| Formula | Space group | System | Theory | Result | experiment |
|---|---|---|---|---|---|
| YSeF | P6̄m2, hexagonal | - | DFT-HSE06 | computed minimum direct band gap 2.30 eV; density 5.69 g cm⁻³; energy above the lowest-energy combination of other phases 42 meV/atom | - |
| HfSb₂Se₅ | P3̄m1, trigonal | - | r2SCAN+D4, averaged at 300 K | mean hole effective mass m_h* 0.54 mₑ | - |
| Cd₄CsAs₃ | P4/mmm, tetragonal | element: Cs | PET-MAD, harmonic, on a structure that the potential relaxed and DFT didn't | frequency of the softest zone-centre optic mode with a machine-learning interatomic potential (negative when imaginary) 40 cm-1; highest Γ-point phonon frequency without LO-TO splitting (machine-learning potential) 183 cm-1; lowest cell-doubling zone-boundary phonon frequency (MLIP, imaginary modes shown as negative) 18 cm-1; frequency of the most unstable phonon mode with a machine-learned interatomic potential (negative, or 0 if all modes are stable) 0 cm-1; upper limit of the phonon spectrum predicted by an ML potential 190 cm-1; first moment of the normalised phonon DOS from a machine-learned potential 99 cm-1 | - |
| BeTiB | P6̄m2, hexagonal | - | PBEsol+Gutzwiller | ratio of the Gutzwiller effective mass to the band mass 1.06; T-linear electronic heat capacity coefficient per formula unit within the Gutzwiller approximation (GA) 2.7 mJ/(mol K²); Gutzwiller rms local moment √⟨m_z²⟩ at the most magnetic site 1.57 μ_B | - |
| Na2O | Fm-3m | - | Boltzmann equation in r2SCAN | average κ_L (r2SCAN, 300 K) 9.98 W/m-K | - |
| ZnICl | I2₁2₁2₁, orthorhombic | - | DD-r2SCANH with spin-orbit coupling | computed band gap 5.65 eV | - |
| Mg2Ir5ZnB2 | P4/mbm | - | a learned potential, at 300 K with vibrations, on a structure that the potential relaxed and DFT didn't | volume at room temperature from a machine-learned potential including vibrational effects 12.87 Å³/atom | - |
| Li6Mg5In4Cl20 | I4/mmm | - | r2SCAN+rVV10 | computed band gap 3.93 eV | - |
| ordered CuTe₀.₇₅Se₀.₂₅ | Pmm2, orthorhombic | - | r2SCAN+rVV10 | density 6.86 g cm⁻³; energy above the lowest-energy combination of other phases 11 meV/atom; cohesive energy 3.43 eV per atom; total density of states (TDOS) at E_F 0.56 per eV per atom | - |
| LiAlSn | P63mc | - | DFT-r2SCAN | hyperbolic window width ΔE 0.00 eV; chroma in the L*a*b* color space 7; CIE L* 82; colour coordinate a* -6; CIE b* -4; α_sol (flat surface) 48 % | - |
| SnNa₂O₂ | Pbca, orthorhombic | - | an independent-particle absorption spectrum (r2SCAN+rVV10, shifted to HSE06's gap) | refractive-index anisotropy at 589 nm 0.339; 589 nm refractive index 2.25; computed offset of the absorption edge above E_g 0.33 eV | - |
| PtMg₈Sr | P4/m, tetragonal | - | r2SCAN, from the optical spectrum | ħω_p (Drude) 5.02 eV | - |
| Ta₃Si₂ | P4/mbm, tetragonal | - | DFT-r2SCAN | hyperbolic window width ΔE 0.00 eV; chroma in the L*a*b* color space 6; CIE L* 79; colour coordinate a* -1; CIE b* 6; minimum principal-axis plasma energy ħω_p,min 2.98 eV | - |
| ThYP₂ | R3̄m, rhombohedral | - | DFT-r2SCAN | magnetization M 0.00 μ_B/atom | - |
| CdHg₂P₂ | I2₁2₁2₁, orthorhombic | - | a learned potential, harmonic, on a structure that the potential relaxed and DFT didn't | frequency of the softest zone-centre optic mode with a machine-learning interatomic potential (negative when imaginary) -35 cm-1; highest Γ-point phonon frequency without LO-TO splitting (machine-learning potential) 325 cm-1; lowest cell-doubling zone-boundary phonon frequency (MLIP, imaginary modes shown as negative) -33 cm-1; frequency of the most unstable phonon mode with a machine-learned interatomic potential (negative, or 0 if all modes are stable) -35 cm-1; upper limit of the phonon spectrum predicted by an ML potential 344 cm-1 | - |
| KSbTe₂ | R3̄m, rhombohedral | - | r2SCAN+rVV10 | lowest optical phonon frequency at Γ 64 cm-1; highest Γ-point phonon frequency including LO–TO splitting 170 cm-1 | - |
| TlF | P4/nmm, tetragonal | - | the Bethe-Salpeter equation (on r2SCAN's bands) | BSE binding energy of the lowest singlet exciton 0.273 eV; energy of the first bright exciton relative to the lowest singlet exciton 0.000 meV; total oscillator strength f_tot of the first bright exciton 6.07 per nm³; oscillator strength of the first bright exciton along its strongest polarization direction 9.1 per nm³ | - |
| ScAl3O3N2 | P63/mmc | - | G0W0@r2SCAN | min. E_g^dir (G0W0, r2SCAN start) 6.43 eV; energy of the minimum direct gap above E_g in r²SCAN-based G₀W₀ 0.57 eV | - |
| B3 AlSb | - | - | r2SCAN+rVV10 with independent particles and HSE06's gap, at 589 nm | birefringence Δn at 589 nm for a photon energy below the direct gap 0.000; refractive index at 589 nm (for photon energies below the direct gap) 3.69 | - |
| CrSBr | F-43m | - | DFT-HSE06 | computed band gap 2.31 eV | CrSBr (Pmmn): optical gap = 1.37 eV (20 K, exciton resonance from polarised reflectance) |
| Al₃Li₅Si₂As₂ | I4̄m2, tetragonal | - | DFT-HSE06 | computed band gap 0.98 eV | - |
| spinel Mg₂SiO₄ | - | temperature: 300, bands: hse06, carriers: electrons, doping: 19 | r2SCAN's bands fitted to HSE06's (with spin-orbit coupling) | E_g of the adopted band structure in HSE06 with spin-orbit interaction 6.99 eV | - |
| AuLiSe | Fddd, orthorhombic | - | DFT-r2SCAN | high-frequency dielectric constant 6.57 | - |
| V₂Tl₄O₇ | P3̄m1, trigonal | - | DFT-r2SCAN | effective hole mass m_h* along the direction of largest mass 1.33 mₑ; VB1–VB2 splitting at the VBM 0.85 eV; minimum CB to CB+1 separation ΔE_min around the CBM 0.00 eV; smallest separation ΔE_min to the next band for near-edge hole states 0.76 eV; magnitude of the exchange splitting of the conduction band edge 0.00 eV; splitting between the spin-up and spin-down valence band maxima 0.00 eV | - |